First-principles data

| Compound | Symmetry | Case | Functional | Result | lab value |
|---|---|---|---|---|---|
| tetragonal Hf16PdMg15N32 | I-4m2 | - | r²SCAN | bulk modulus 204 GPa | - |
| orthorhombic MnYGe2 | Cmcm | - | r²SCAN | density 6.15 g/cm³; energy above competing phases 161 meV/atom; cohesive energy 4.24 eV/atom; states at Fermi level 0.51 per eV per atom | - |
| trigonal GaNi2Fe9 | P-3m1 | - | r²SCAN | largest atomic moment 2.87 μB; magnetisation 2.13 T; size of the spin polarisation at Fermi level 71 %; lead of parallel spins over the best other order 124 meV per magnetic atom | - |
| tetragonal Hf2BaCs2O6 | I4/mmm | - | r²SCAN | calculated least direct gap 2.41 eV | - |
| monoclinic V2TiMgO8(11-2) | C2/m | - | r²SCAN | surface energy 0.54 J/m² | - |
| rhombohedral TlPF6 | R-3 | - | r²SCAN+rVV10 | net magnetic moment 0.00 μB per atom | - |
| κ-Mo4Hf9P(21-30) | - | - | r²SCAN | surface energy 2.20 J/m² | - |
| orthorhombic AlNiSc(211) | Imma | spin-unpolarized | r²SCAN | work function 3.89 eV | - |
| triclinic Al4Zn7Cd3Se15 | P1 | - | r²SCANh | calculated least direct gap 2.92 eV; density 4.85 g/cm³; energy above competing phases 40 meV/atom | - |
| rhombohedral Ge3Te2O12 | R-3 | - | HSE06 | formation energy -1.25 eV per atom | - |
| orthorhombic VNbN3 | Cmcm | - | r²SCAN | density 6.53 g/cm³; energy above competing phases 94 meV/atom; cohesive energy 6.12 eV/atom; states at Fermi level 0.23 per eV per atom | - |
| tetragonal Cd4Te3Se | I-42m | - | r²SCANh | formation energy -0.66 eV per atom | - |
| W32Mo2N35 | Cmmm | - | r²SCAN | shear modulus 227 GPa; Young's modulus 563 GPa | - |
| Y2RuAl | Fm-3m | - | r²SCAN | density 5.90 g/cm³; energy above competing phases 146 meV/atom; cohesive energy 4.90 eV/atom; states at Fermi level 0.51 per eV per atom | - |
| Zr5AgGa3 | P63/mcm | - | r²SCAN | density 7.29 g/cm³; energy above competing phases 53 meV/atom; cohesive energy 4.90 eV/atom; states at Fermi level 0.77 per eV per atom | - |
| cubic ZrTe3O8 | Ia-3 | - | HSE06 | volume 15.7 Å³ per atom | volume = 15.06 Å³/atom (293 K, diffraction) |